First-principles data

HSE06 gives the tetragonal intermetallic Nb<sub>5</sub>Ga<sub>3</sub>(101) surface [I4/mcm] (11.3 Å film) (remark: doubtful: it includes the strain energy of another functional's geometry) a surface energy of 2.34 J/m^2.
rMS-RPBEl predicts that Bi substituting for Te (next to 2 V and 1 Zr) in a sheet of Zr2VS4Te2 (1 in 6) (remark: doubtful) has an E<sub>vac</sub> − E<sub>F</sub> of 5.31 eV.
PBEsol gives the orthorhombic Nb<sub>2</sub>CN(100) surface [Imm2] (4.5 Å film) a surface energy of 3.06 J/m^2.
r2SCAN gives the rhombohedral intermetallic CoPtNi<sub>5</sub>(11-20) surface [R3m] (5.1 Å film) an average DOS within approximately ±0.2 eV of the Fermi level of 0.900 states/eV per atom, a spin polarization near the Fermi level of -61.25 % and a largest local magnetic moment (spin contribution) of 2.033 μB.
HSE06 gives the cubic barium magnesium germanide BaMgGe(110) surface [P2<sub>1</sub>3] (10.2 Å film) an ionization energy of 2.63 eV.
TM gives a neutral vacancy on the In sublattice (V<sub>In</sub>) in hexagonal intermetallic Mg<sub>3</sub>Ir<sub>2</sub>RhIn<sub>3</sub> [P-62m] (27-atom cell) an average DOS within approximately ±0.4 eV of the Fermi level of 0.438 states/eV per atom.
PBEsol+DMFT predicts that Li substituting for Ge in Fe2CoGe [F-43m] (1 in 8) has a highest long-lived on-site d-electron moment in the paramagnetic (PM) phase of 2.434 μB and a largest instantaneous d-shell moment m<sub>inst</sub> of 2.666 μB.
PBEsol+D3(BJ) predicts that the tetragonal potassium tetrahydridoborate(001) surface [P4<sub>2</sub>/nmc] (9.8 Å film) (remark: doubtful: it includes the strain energy of another functional's geometry) has a surface energy of 0.27 J/m^2.
r2SCAN gives the orthorhombic chromic oxide(010) surface [Immm] (7.7 Å film) (remark: not the ground state) a computed electronic band gap of 1.12 eV. In experiments on bulk Cr2O3 (R-3c), the band gap is 3.4 eV.
rMS-RPBEl predicts that Cd substituting for Cr in Cr3Si [Pm-3n] (1 in 24) (remark: doubtful: it includes the strain energy of another functional's geometry) has a substitution energy E<sub>sub</sub> of 3.98 eV.
LDA gives a neutral Si-on-Ni antisite defect (Si<sub>Ni</sub>) in rhombohedral tantalum ruthenium nickel silicide Ta<sub>2</sub>RuNiSi<sub>2</sub> [R3m] (24-atom cell) a net spin magnetisation per cell of 0.001 μB and a largest local magnetic moment (spin contribution) of 0.000 μB.
r2SCAN predicts that the (100) surface of InPO4 [I-4] (7.8 Å film) has an electron affinity (EA) of 4.60 eV.